First-principles data

When La2ScFeO6 (No. 148) (P = 20 GPa) is calculated with DFT (PBEsol), the highest spin magnetic moment among all atomic sites is 0.898 μB.
When 2H-molybdenum ditelluride (No. 194) is calculated with GW (G0W0 from PBEsol), the computed Eg^dir is 1.230 eV. Experiment gives MoTe2 (P63/mmc) a smallest direct gap of 1.06 eV (spectroscopic ellipsometry).
When In3GaAl2N6 (No. 156) (uniaxial strain ∥ [0001]: -2%) is calculated with HSE06@PBE, the computed Eg^dir is 1.336 eV.
When Ge4SSe3 (Pm) (-2.4% biaxial strain in the (001) plane) is calculated with GW (G0W0 from PBE), the computed band gap is 0.45 eV. As measured, GeS0.25Se0.75 (alloy, Pnma) has a band gap of 1.27 eV (nanostructure, diffuse reflectance).
We ran DFT (PBE) on KScPb2O6 (No. 38) (P = 10 GPa) and found that its V/N is 14.4 Å³ per atom.
When Ba2ZrPbO6 (No. 87) (under biaxial strain of -0.8% in the (001) plane) is calculated with r2SCAN meta-GGA, the V/N is 15.1 Å³ per atom.
We ran LDA (VWN) on a nanosheet of PtSe2 (platinum diselenide) and found that its computed Eg^dir is 1.522 eV.
We ran r2SCAN meta-GGA on InAlAs2 (No. 38) (in the InAlSb2 lattice) and found that its N(E) within ~0.2 eV of EF is 0.415 states/eV per atom and its ⟨vF⟩ is 6.083 10⁵ m/s.
When Sr2HfTiO6 (No. 38) (under biaxial strain of +1.5% in the (001) plane) is calculated with DFT (PBEsol) (remark: doubtful), the hole effective mass (harmonic mean over directions) is 1.419 m_e.
We ran DFT (PBEsol) on a nanosheet of BAs (boron arsenide) and found that its valence band maximum below the vacuum level is 4.96 eV.
We ran AM05 on Hf4Ta3 (No. 44) (P = 3 GPa) and found that its N(E) within ~0.2 eV of EF is 1.287 states/eV per atom.
When cubic scandium nitride is calculated with DFT (PBEsol), the bulk modulus is 214 GPa. In experiments on ScN (Fm-3m), the bulk modulus is 221 GPa (powder, synchrotron XRD in a diamond anvil cell to 53.9 GPa).